DFT results

PBEsol predicts that a slab cut parallel to the (100) plane of SrMgAg (~8 Å thick, indexed on the ordered crystal's axes) (remark: doubtful) has a density of states within about 0.2 eV of the Fermi level of 0.616 states/eV per atom. HSE06+D3 predicts that a neutral missing Se atom (site 2 of 6) in ordered SnS0.8Se1.2 [P3m1, trigonal] (45-atom supercell) has a computed widest gap near the Fermi level of 1.016 eV and a computed gap between filled and empty levels of 1.016 eV. In the lab, undoped SnS0.8Se1.2 (alloy, P-3m1) shows an optical gap of 1.53 eV (300 K, piezoreflectance). HSE06 gives VAlO3 (010) [P2_1/m, monoclinic] (12.2-Å-thick slab) (remark: not the ground state) a surface energy of 1.48 J/m². PBEsol gives ordered Ga0.25Al0.75N [R3m, rhombohedral] a computed widest gap near the Fermi level of 2.814 eV and a computed gap between filled and empty levels of 2.814 eV. Experimentally, Ga0.25Al0.75N (alloy, wurtzite, P63mc) has a band gap of 5.25 eV (film, 300 K, deep-UV photoluminescence). r²SCAN gives Ag2AuIn [P3m1] a volume of 18.8 Å³ per atom. N12 gives Mo3SnS7Te [P3m1, trigonal] a density of states within about 0.4 eV of the Fermi level of 0.103 states/eV per atom. PBEsol gives TaWMo2 (110) [P4/mmm, tetragonal] (4.5-Å-thick slab) a density of states within about 0.2 eV of the Fermi level of 1.121 states/eV per atom. HISS gives the (100) surface of CoPdNi [C2/m] (10.6 Å film) (remark: doubtful: it includes the strain energy of another functional's geometry) a surface energy of 1.32 J/m². SevenNet-l3i5 (machine-learned potential) gives Cu substituting for Pt in L12 PtNi3 [Pm-3m] (1 in 8) a substitution energy of 0.70 eV. r²SCAN gives neutral H at an interstitial site in ScRhIn5 [P4/mmm, tetragonal] (28-atom supercell) a density of states within about 0.4 eV of the Fermi level of 0.318 states/eV per atom. WC gives a neutral Y-on-K antisite (site 1 of 2) in K2YSbS4 [P2/m] (32-atom cell) (remark: doubtful: the moment doesn't fit the electron count, so bands are partly filled on this k-mesh) a net spin moment of the cell of 0.666 μB and a largest spin moment on one atom of 0.316 μB. HSE06 predicts that ordered Cs0.4Li0.6Br (010) [C2/m, monoclinic] (8.7-Å-thick slab) has a computed band gap of 5.33 eV.